First-principles data

Hf1 P3 Y2 in P-3m1 | HSE06 | calculated band gap 0.00 eV
Cu1 Ge2 La2 Pd1 in P-6m2, at a pressure of 3 GPa | r²SCAN | ΔV/V_0 -3.274 %
Rb3 Sb1 Se4 in I-43m | PET-OMAD-S (machine-learned potential) (remark: without LO-TO splitting) | highest optical phonon frequency at Γ 234 cm-1
Ga1 S1 Te1 in Cmcm, at a pressure of 4.5 GPa | r²SCAN (remark: without LO-TO splitting) | highest optical phonon frequency at Γ 295 cm-1
Ba2 Mg2 Sb4 Sr1 in C2/m | PET-OMAD-S (machine-learned potential) | Hill-averaged shear modulus G_H 20.99 GPa | isotropic Young's modulus in the Voigt–Reuss–Hill (VRH) scheme 51.92 GPa | ν_H 0.237 | v_L (polycrystal) 3.470 km/s | polycrystalline transverse sound velocity 2.038 km/s | Debye temperature Θ_D from the average sound velocity 210.1 K
Ag2 Cs2 S4 Zr1 in C222 | r²SCAN | average ε_∞ 4.345 | n_avg (long-wavelength limit, mean over directions) 2.084
Ba2 Cd1 H6 in Fm-3m | r²SCAN | lowest zone-centre optic mode frequency (negative when imaginary) 92.21 cm-1 | average ε_∞ 5.013 | n_avg (long-wavelength limit, mean over directions) 2.239 | linear birefringence (e-ray index minus o-ray index) 0.000
As2 In7 Sb5 in R3m, uniaxial [11-20] strain of -1.5% | PBEsol | average lateral strain 0.468 %
Ga1 In3 P3 Sb1 in Pmm2 | PBEsol | mean atomic volume 25.9 Å^3/atom
VRh3 in Pm-3m, +2.4% uniaxial strain along [001] | GW (G0W0 from PBEsol) | calculated band gap 0.00 eV
Ca4 Cl1 I1 N2 in R-3m | LDA | calculated band gap 1.94 eV
MgGa2Se4 (magnesium gallium selenide) in P-42m, in the MgAl2Se4 lattice | rMGGAC | calculated band gap 2.61 eV; vs experiment: unstrained MgGa2Se4 (defect chalcopyrite-like, tetragonal, I-4): band gap = 2.96 eV (powder, 300 K, UV-Vis-NIR diffuse reflectance)
P2 V3 Zr1 in I4mm | MS-B86bl | mean atomic volume 14.2 Å^3/atom
Ag1 La1 Mg2 in F-43m | r²SCAN (remark: doubtful) | direction-averaged Drude plasma frequency 2.390 eV
Al1 O1 Sc3 in Pm-3m, in the Sc3GaO lattice | r²SCAN | electron-phonon resistivity at 300 K 29.2 micro-ohm cm
Bi1 Nb1 O6 Pb2 in C2/m | PBEsol | average electron effective mass 0.44 m0
C1 Nb1 Ti1 in R-3m | SG4 | electronic density of states near the Fermi level (within about 0.2 eV) 0.639 states/eV per atom
F1 H7 Mg1 Sr1 Zn2 in Amm2 | HSE06 (remark: doubtful: the cell and its end members may not have kept one structure) | ΔH_mix relative to SrMgZn2F8 (Cmmm) and SrMgZn2H8 (Cmmm) -5.269 meV atom⁻¹
Ag1 Ca1 Si2 Zn1 in I-4m2 | AM05 (remark: doubtful: it includes the strain energy of another functional's geometry) | formation energy -0.35 eV per atom
Bi2 La1 Li2 Na1 in P-3m1 | rSCAN | formation energy -0.85 eV per atom
B19 nitinol in Pmma | LDA (remark: doubtful: the average over energy may be far from the value at the Fermi level itself, and can even change the other way) | electronic density of states near the Fermi level (within about 0.2 eV) 1.072 states/eV per atom
Ag2 Zn1 Zr1 in I-4m2 | PBEsol | ν_H 0.369 | v_L (polycrystal) 4.361 km/s | polycrystalline transverse sound velocity 1.987 km/s | Debye temperature Θ_D from the average sound velocity 259.3 K
Pb6 Se5 Te1 in C2/m | r²SCAN (remark: without LO-TO splitting) | highest optical phonon frequency at Γ 137 cm-1
Bi1 Cl6 Cs1 Pb1 in P312 | PET-MAD-S 1.6 (machine-learned potential) (remark: without LO-TO splitting) | highest optical phonon frequency at Γ 246 cm-1
Ni1 Ru2 Y3 in P4/mmm | r²SCAN+rVV10 | mean atomic volume 19.2 Å^3/atom
LiPbSb in P4/nmm | WC | calculated smallest direct gap 0.706 eV
C1 Si1 Ti3 in Pm-3m | r²SCAN | density ρ 4.383 g cm⁻³ | nearest-neighbor distance averaged over all atoms 2.227 Å | lattice parameter along the a axis 4.113 Å | ⟨d_NN⟩ (Si site, 12-fold coordination) 2.909 Å
MgAl2SiO6 in R-3 | HSE06+BSE | RI at 589 nm (incl. excitons) 1.789
Cd4 S2 Se3 Zn1 in R3m, (0001)-plane biaxial strain: +2%, cell clamped out of plane | HSE06 | calculated smallest direct gap 1.488 eV | E_strained − E_unstrained 7.738 meV atom⁻¹ | mean biaxial stress (tension positive) 2.253 GPa
In1 Sb1 Se4 in C2/m | optB88-vdW | lowest zone-centre optic mode frequency (negative when imaginary) 47.89 cm-1
Cd4 S5 Te2 Zn3 in R3m, biaxially strained by -1% in the (0001) plane | r²SCAN (remark: without LO-TO splitting) | highest optical phonon frequency at Γ 327 cm-1
Al5 As3 N2 in R3m | HSE06 (remark: doubtful: it includes the strain energy of another functional's geometry) | formation energy -0.54 eV per atom